Calculated properties

Calculations on a substitutional titanium impurity at the molybdenum site (site 2 of 2) in Mo2Ir5Pt [Amm2] (1/8 substitution) with PET-OMAD-S (machine-learned potential) yield a ΔE_sub of -2.02 eV.
With HSE06, we obtain for AuFeF6 [P-1] a magnetization M of 0.62 Bohr magnetons per atom.
With r²SCAN, we obtain for the neutral zirconium self-interstitial in Hf2ZrRh [P4/mmm] (32-atom supercell, referenced to the pure elements) a formation enthalpy of 3.74 eV.
Calculations on a substitutional manganese impurity at the scandium site (site 2 of 5) in YSc5InN7 [R3m] (1/15 substitution) with PBEsol (remark: doubtful: the moment doesn't fit the electron count, so bands are partly filled on this k-mesh) yield a total magnetic moment per cell of 2.125 μ_B and a largest on-site spin moment of 2.322 μ_B.
Calculations on MgMnGe [P4/nmm] with PBEsol yield an enthalpy of formation of -0.21 eV/atom.
With r²SCAN, we obtain for YbBi2O4I [P4/mmm] a cell length a of 3.890 Å and a length of lattice vector c of 9.716 Å. In the lab, it shows a = 3.875, c = 9.548 Å (diffraction).
With DD-r2SCANH, we obtain for a substitutional germanium impurity at the cadmium site in chalcopyrite CdSiAs2 (1/10 substitution) a calculated largest energy gap near the Fermi level of 0.790 eV and a calculated energy of the lowest unoccupied state relative to the highest occupied state of 0.790 eV. In experiments on undoped CdSiAs2 (I-42d), the band gap is 1.55 eV.
With r²SCAN, we obtain for a neutral N interstitial in Sc2Ti2Sn2O [I4/mmm] (35-atom cell) an electronic density of states near the Fermi level (within about 0.4 eV) of 0.740 states/eV per atom.
Calculations on the (110) surface of Sc5Bi4Te [I4/m] (film thickness 13.2 Å) with PET-MAD-S 1.6 (machine-learned potential) yield a surface formation energy of 0.76 J m⁻².
With MACE-MPA-0 (machine-learned potential), we obtain for a substitutional gallium impurity at the tin site in HfZr2SnSe8 [P-3m1] (1/4 substitution) (remark: doubtful: it includes the strain energy of another functional's geometry) a ΔE_sub of 0.21 eV.
With SOGGA11-X, we obtain for neutral tellurium on the iron site in FePTe [P21/c] (36 atoms per supercell) (remark: doubtful) a calculated largest energy gap near the Fermi level of 1.253 eV and a calculated energy of the lowest unoccupied state relative to the highest occupied state of 1.253 eV.
With r2SCAN+rVV10, we obtain for Nb substituting for Ta in TaSnPtS6 [P1] (1 in 4) (remark: doubtful: the cells may differ in a second way, such as a distortion that only some of them made, so their differences needn't come from the stated change) a mean dopant–neighbour distance over the 6 closest atoms of 2.523 Å and an atomic volume change ΔΩ/Ω0 of -0.403 %.
With PBEsol, we obtain for a neutral phosphorus vacancy (site 5 of 5) in In6P5As [Pm] (24-atom supercell, referenced to the pure elements) a formation enthalpy of 2.34 eV.
With LDA, we obtain for neutral interstitial oxygen in BaGa [R-3m] (28 atoms per supercell) (remark: doubtful) a total magnetic moment per cell of 0.001 μ_B.
Calculations on a substitutional tin impurity at the palladium site in pyrite-type PdN2 [Pa-3] (1/16 substitution) with r²SCAN (remark: doubtful) yield a ΔE_sub of 1.25 eV.
With MS-PBEl, we obtain for neutral scandium on the copper site in ScCu4Al [F-43m] (24-atom supercell, referenced to the pure elements) (remark: doubtful: it includes the strain energy of another functional's geometry) a formation enthalpy of 1.90 eV.
With PET-MAD-S 1.6 (machine-learned potential), we obtain for the (11-20) surface of Cu3Al [P3m1] (film thickness 6.6 Å) a surface formation energy of 1.55 J m⁻².
With TPSS, we obtain for a neutral lanthanum vacancy in LaYZnAl [F-43m] (32 atoms per supercell) an electronic density of states near the Fermi level (within about 0.4 eV) of 0.809 states/eV per atom.
With HISS, we obtain for the (001) surface of ScAu8Ga2 [C2/m] (film thickness 19.4 Å) a calculated E_gap of 0.00 eV.
Calculations on a neutral hafnium vacancy in HfNi9Si2 [P4/mmm] (48 atoms per supercell) with LDA yield an electronic density of states near the Fermi level (within about 0.4 eV) of 0.817 states/eV per atom.
Calculations on a 2D form of NpO2F2 [R-3m] (layer count 2) with HSE06+D3(BJ) (remark: doubtful) yield a conduction-band effective mass of 6.69 m₀.
Calculations on a substitutional tellurium impurity at the arsenic site (next to 4 In) in In4Ga3As3Sb4 [P1] (1/6 substitution) with LDA (remark: doubtful: it includes the strain energy of another functional's geometry) yield a ΔE_sub of 0.30 eV.
With r2SCAN+D3(BJ)-ATM, we obtain for a neutral silver vacancy in Ru6IrAg [P4/mmm] (32 atoms per supercell) an electronic density of states near the Fermi level (within about 0.4 eV) of 1.206 states/eV per atom.
With r²SCAN, we obtain for a thin (110)-oriented layer of IrCu (~8 Å thick ({110} of the parent tetragonal lattice), outermost Cu replaced by Ru) an electronic density of states near the Fermi level (within about 0.2 eV) of 1.223 states/eV per atom.
With HSE06, we obtain for neutral tellurium on the sulfur site (site 2 of 3) in Cd2Hg2S3Te [Pm] (32-atom supercell, referenced to the pure elements) (remark: doubtful: it includes the strain energy of another functional's geometry) a formation enthalpy of 0.22 eV.
With PBEsol, we obtain for Nb substituting for Ti in BaSrTiSe4 [P21/m] (1 in 4) a ΔE_sub of 1.97 eV.
With r²SCAN, we obtain for the (100) surface of YBiV2O8 [I-4m2] (3.6 Å film) an ionisation energy of 7.29 eV.
With r2SCAN+SOC, we obtain for the (101) surface of Ti4IrRh [P4/mmm] (8.7 Å film) an electronic density of states near the Fermi level (within about 0.2 eV) of 0.839 states/eV per atom.
Calculations on Ti3Pd4Ag [Pmma] with HSE06 yield an electronic density of states near the Fermi level (within about 0.4 eV) of 0.466 states/eV per atom, an electron spin polarization in an energy window around EF of 8.28 % and a largest on-site spin moment of 0.836 μ_B.
With r²SCAN, we obtain for LaHfSbO6 [P312] (remark: doubtful: two programs disagree under PBEsol) a mh* (harmonic average over directions) of 3.419 m₀.
With SevenNet-0 (machine-learned potential), we obtain for CaMgNi3O8 [Cm] a bulk modulus of 100 GPa.
Calculations on ScNi5Al4 [P4/mmm] with r²SCAN yield an electronic density of states near the Fermi level (within about 0.2 eV) of 0.481 states/eV per atom.